formula & symmetry & system & theory & result & lab value \\
\hline
cubic ZnS & - & at 9 GPa & DFT-PBEsol & elastic constant C$_{44}$ 46.98 GPa; Poisson's ratio (Voigt–Reuss–Hill average) 0.375; longitudinal wave velocity of the polycrystalline aggregate 5.893 km s⁻¹; shear sound speed (polycrystalline) 2.633 km s⁻¹; elastic-constant Debye temperature T$_{D}$ 340.8 K & ZnS (F-43m) at ambient pressure: transverse speed of sound 2.776 km/s (295 K, Voigt-Reuss-Hill average of measured elastic constants); ZnS (cubic, F-43m) at ambient pressure: C44 46.1 GPa (293 K), Debye temperature 315 K (300 K); ZnS (sphalerite, F-43m) at ambient pressure: longitudinal speed of sound 5.38 km/s; ZnS (zincblende, F-43m) at ambient pressure: Poisson's ratio 0.318 (polycrystal, CVD multispectral grade) \\
Ir$_{3}$Cu & P$\bar{6}$m2 & - & PET-OMAD-S (machine-learned potential) & elastic constant C$_{44}$ 109.7 GPa; Poisson's ratio (Voigt–Reuss–Hill average) 0.287; longitudinal wave velocity of the polycrystalline aggregate 5.084 km s⁻¹; shear sound speed (polycrystalline) 2.776 km s⁻¹; elastic-constant Debye temperature T$_{D}$ 386.6 K & - \\
LiAu$_{3}$ & Pm$\bar{3}$m & - & DFT (LDA) & elastic constant C$_{44}$ 51.56 GPa; Poisson's ratio (Voigt–Reuss–Hill average) 0.376; longitudinal wave velocity of the polycrystalline aggregate 3.519 km s⁻¹; shear sound speed (polycrystalline) 1.567 km s⁻¹; elastic-constant Debye temperature T$_{D}$ 210.5 K & - \\
NaCl-type SrO & - & - & DFT-PBEsol & elastic constant C$_{44}$ 53.95 GPa; Poisson's ratio (Voigt–Reuss–Hill average) 0.238; longitudinal wave velocity of the polycrystalline aggregate 5.834 km s⁻¹; shear sound speed (polycrystalline) 3.420 km s⁻¹; elastic-constant Debye temperature T$_{D}$ 439.7 K & C44 59 GPa (cubic, single crystal, 300 K), Poisson's ratio 0.21, longitudinal speed of sound 5.77 km/s (rock salt, polycrystal), transverse speed of sound 3.49 km/s (240 K, Hill average of single-crystal elastic constants), Debye temperature 438.5 K (rock salt, 296 K, from elastic constants, Hill average of single-crystal elastic constants, ultrasonic pulse) \\
zinc blende BeS & F$\bar{4}$3m & - & DFT-PBEsol & elastic constant C$_{44}$ 82.58 GPa; Poisson's ratio (Voigt–Reuss–Hill average) 0.222; longitudinal wave velocity of the polycrystalline aggregate 8.761 km s⁻¹; shear sound speed (polycrystalline) 5.238 km s⁻¹; elastic-constant Debye temperature T$_{D}$ 712.9 K & - \\
YGa$_{2}$ & P6/mmm & - & PET-OMAD-S (machine-learned potential) & elastic constant C$_{44}$ 52.54 GPa; Poisson's ratio (Voigt–Reuss–Hill average) 0.203; longitudinal wave velocity of the polycrystalline aggregate 4.813 km s⁻¹; shear sound speed (polycrystalline) 2.938 km s⁻¹; elastic-constant Debye temperature T$_{D}$ 354.8 K & - \\
TaWN & P3m1 & - & PET-OMat-S (machine-learned potential) & elastic constant C$_{44}$ 31.20 GPa; Poisson's ratio (Voigt–Reuss–Hill average) 0.440; longitudinal wave velocity of the polycrystalline aggregate 4.384 km s⁻¹; shear sound speed (polycrystalline) 1.434 km s⁻¹; elastic-constant Debye temperature T$_{D}$ 206.8 K & - \\
Ti2RuAl & Fm-3m & - & PET-OMat-S (machine-learned potential) & elastic constant C$_{44}$ 58.13 GPa; Poisson's ratio (Voigt–Reuss–Hill average) 0.404; longitudinal wave velocity of the polycrystalline aggregate 5.530 km s⁻¹; shear sound speed (polycrystalline) 2.216 km s⁻¹; elastic-constant Debye temperature T$_{D}$ 300.4 K & - \\
HfSiO$_{4}$ & I4$_{1}$/amd & - & DFT-PBEsol & elastic constant C$_{44}$ 112.2 GPa; Poisson's ratio (Voigt–Reuss–Hill average) 0.296; longitudinal wave velocity of the polycrystalline aggregate 7.394 km s⁻¹; shear sound speed (polycrystalline) 3.982 km s⁻¹; elastic-constant Debye temperature T$_{D}$ 600.7 K & - \\
ScAu2 & I4/mmm & - & PET-OMAD-S (machine-learned potential) & elastic constant C$_{44}$ 64.68 GPa; Poisson's ratio (Voigt–Reuss–Hill average) 0.324 & - \\
ordered AlAs$_{0.5}$P$_{0.5}$ & P3m1 & - & PET-OMAD-S (machine-learned potential) & elastic constant C$_{44}$ 31.68 GPa; Poisson's ratio (Voigt–Reuss–Hill average) 0.281; Vickers hardness (empirical model) 5.742 GPa; longitudinal wave velocity of the polycrystalline aggregate 6.379 km s⁻¹; shear sound speed (polycrystalline) 3.521 km s⁻¹; elastic-constant Debye temperature T$_{D}$ 419.2 K & - \\
TiNb$_{2}$N$_{3}$ & P$\bar{6}$m2 & - & MACE-MPA-0 (machine-learned potential) & elastic constant C$_{44}$ 82.34 GPa; Poisson's ratio (Voigt–Reuss–Hill average) 0.317; longitudinal wave velocity of the polycrystalline aggregate 8.642 km s⁻¹; shear sound speed (polycrystalline) 4.471 km s⁻¹; elastic-constant Debye temperature T$_{D}$ 679.1 K & - \\
LuLi & Pm$\bar{3}$m & - & DFT-PBEsol & elastic constant C$_{44}$ 32.39 GPa; Drude ħω_p (rms average over x, y and z) 3.770 eV; orientationally averaged ρλ figure of merit 13.33 10⁻¹⁶ Ω m²; Poisson's ratio (Voigt–Reuss–Hill average) 0.233; longitudinal wave velocity of the polycrystalline aggregate 3.151 km s⁻¹; shear sound speed (polycrystalline) 1.859 km s⁻¹ & - \\
L12 ZrIr3 & Pm-3m & - & DFT-PBEsol & elastic constant C$_{44}$ 220.5 GPa; Poisson's ratio (Voigt–Reuss–Hill average) 0.265; longitudinal wave velocity of the polycrystalline aggregate 5.345 km s⁻¹; shear sound speed (polycrystalline) 3.024 km s⁻¹; elastic-constant Debye temperature T$_{D}$ 404.3 K & - \\
AgCuAl & F-43m & - & DFT-r2SCAN & elastic constant C$_{44}$ 7.52 GPa; Drude ħω_p (rms average over x, y and z) 9.317 eV; orientationally averaged ρλ figure of merit 7.046 10⁻¹⁶ Ω m²; Poisson's ratio (Voigt–Reuss–Hill average) 0.455; longitudinal wave velocity of the polycrystalline aggregate 4.078 km s⁻¹; shear sound speed (polycrystalline) 1.177 km s⁻¹ & - \\
In4P3As & I-42m & - & PET-OMAD-S (machine-learned potential) & elastic constant C$_{44}$ 40.80 GPa; Poisson's ratio (Voigt–Reuss–Hill average) 0.291; Vickers hardness (empirical model) 4.550 GPa; longitudinal wave velocity of the polycrystalline aggregate 4.523 km s⁻¹; shear sound speed (polycrystalline) 2.457 km s⁻¹; elastic-constant Debye temperature T$_{D}$ 275.2 K & - \\